Simulation summary

## In2Sc2YN5 (space group R-3m), uniaxial strain ε = -2% along [1-100]
PBEsol results
hole mass (harmonic mean over directions): 0.421 m_e
energy relative to the unstrained cell: 5.025 meV/atom
uniaxial stress, positive in tension: -6.358 GPa

## LuYO3 (space group R-3c), in the LaLuO3 lattice
PBEsol results
remark: doubtful
calculated smallest direct gap: 3.306 eV

## AlCuTa (space group Amm2), pressure: 4 GPa
BLYP results
density of states within about 0.4 eV of the Fermi level: 0.562 states/eV per atom

## In3GaP4 (space group P-43m), on the lattice of In3GaAs4
mBJ results
calculated band gap: 0.88 eV
measured: In0.75Ga0.25P (P63mc): band gap 1.6 eV (nanostructure, 10 K, photoluminescence assigned to band-to-band emission)

## Al4Ga3As7 (space group R3m), R3m ordering, 29% unlike pairs
PBE+D3(BJ) results
hole mass (harmonic mean over directions): 0.144 m_e

## La (space group Im-3m)
PBEsol results
density: 6.603 g/cm³
mean distance to the nearest neighbour: 3.567 Å
lattice constant a: 4.119 Å
shortest distance from La to another atom: 3.567 Å
measured: density 5.98 g/cm³ (γ, bcc, phase stable above 868 C), a = 4.26 Å (γ (bcc), above 865 °C)

## SnTiSr2O6 (space group I4/m), under biaxial strain of -1.5% in the (100) plane
optB88-vdW results
remark: doubtful
hole mass (harmonic mean over directions): 1.767 m_e

## lonsdaleite (C) (space group P63/mmc)
AM05 results
bulk modulus: 450 GPa
measured: C (cubic, Fd-3m): bulk modulus 442 GPa (298 K)